Computed values

With PBEsol, we obtain for Sc₃CoCu₂ (#123) a DOS within ~0.2 eV of EF of 0.726 states/eV per atom, a highest spin moment of any atom of 0.550 μB, a magnetocrystalline anisotropy energy (positive for an easy axis) of 0.004 meV per atom, a magnetocrystalline anisotropy energy per unit volume (positive values favor an easy axis) of 0.035 MJ/m³ and an orbital magnetic moment of the most magnetic element of 0.033 μB.
With vdW-DF-C09, we obtain for ordered CdSe₀.₆Te₀.₄ (#12) (under 1.5 GPa) a DOS within ~0.2 eV of EF of 0.265 states/eV per atom.
Calculations on Ni₂RhAl₅ (#44) with HSE06 yield a DOS within ~0.2 eV of EF of 0.201 states/eV per atom.
With PBEsol, we obtain for Ru3Si (Fm-3m) a DOS within ~0.2 eV of EF of 1.362 states/eV per atom, an average electron speed at the Fermi level of 2.406 10⁵ m/s, a spin polarisation of the electronic states near the Fermi level of 7.28 % and a highest spin moment of any atom of 0.935 μB.
Calculations on Gd₃In₃Si (#44) with mBEEF (remark: doubtful: the average over energy may be far from the value at the Fermi level itself, and can even change the other way) yield a DOS within ~0.2 eV of EF of 0.462 states/eV per atom.
With HSE06, we obtain for MnGe (P213) (+3% uniaxial strain along [001]) a DOS within ~0.2 eV of EF of 0.434 states/eV per atom, a spin polarisation of the electronic states near the Fermi level of -17.31 % and a highest spin moment of any atom of 3.235 μB. In the lab, unstrained MnGe (B20 cubic, P213) shows an ordered moment of 1.83 μB (for Mn, 10 K, neutron powder diffraction).
With r2SCAN, we obtain for MoCuAl₂ (#123) ((100) in-plane biaxial strain of +2.4%) a DOS within ~0.2 eV of EF of 0.604 states/eV per atom, an average electron speed at the Fermi level of 3.640 10⁵ m/s, a strain-induced change in total energy of 7.489 meV per atom and a half-trace of the in-plane stress tensor (compression negative) of 3.626 GPa.
With HSE06, we obtain for CoPt₃Fe₄ (#12) a DOS within ~0.2 eV of EF of 0.382 states/eV per atom, a spin polarisation of the electronic states near the Fermi level of -38.55 % and a highest spin moment of any atom of 3.401 μB.
Calculations on Hf₂VS₆ (#148) (under 3 GPa) with AM05+SOC (remark: doubtful) yield a DOS within ~0.2 eV of EF of 0.492 states/eV per atom.
Calculations on Hf₂TaRu (#123) with rSCAN yield a DOS within ~0.2 eV of EF of 0.837 states/eV per atom and an average electron speed at the Fermi level of 4.398 10⁵ m/s.
With r2SCAN, we obtain for WMoRu₅Ag (#38) ((001) in-plane biaxial strain of +1.6%) (remark: doubtful: the average over energy may be far from the value at the Fermi level itself, and can even change the other way) a DOS within ~0.2 eV of EF of 0.747 states/eV per atom.
Calculations on Sc₄PdAg₂Ga (#166) with WC yield a DOS within ~0.2 eV of EF of 0.829 states/eV per atom.
Calculations on HgIrF₆ (#148) with PBEsol+SOC (remark: doubtful: the run may have ended in a false, metastable or unconverged electronic or spin state) yield a DOS within ~0.2 eV of EF of 0.690 states/eV per atom and a highest spin moment of any atom of 0.017 μB.
Calculations on Co3Ga (I4/mmm) (on the lattice of Rh3Ga) with r2SCAN yield a DOS within ~0.2 eV of EF of 0.627 states/eV per atom, an average electron speed at the Fermi level of 3.650 10⁵ m/s, a spin polarisation of the electronic states near the Fermi level of -45.81 % and a highest spin moment of any atom of 1.849 μB.
Calculations on InAlSe2 (R-3m) with r2SCAN yield a DOS within ~0.2 eV of EF of 0.067 states/eV per atom, a Voigt–Reuss–Hill shear modulus of 23.86 GPa, a VRH Young's modulus of 62.04 GPa, an elastic modulus C11 of 96.88 GPa, an elastic modulus C12 of 32.18 GPa and an elastic modulus C13 of 29.05 GPa.
Calculations on VFePdNi (#10) with TM yield a DOS within ~0.2 eV of EF of 0.795 states/eV per atom, an average electron speed at the Fermi level of 3.064 10⁵ m/s, a spin polarisation of the electronic states near the Fermi level of 0.96 % and a highest spin moment of any atom of 2.597 μB.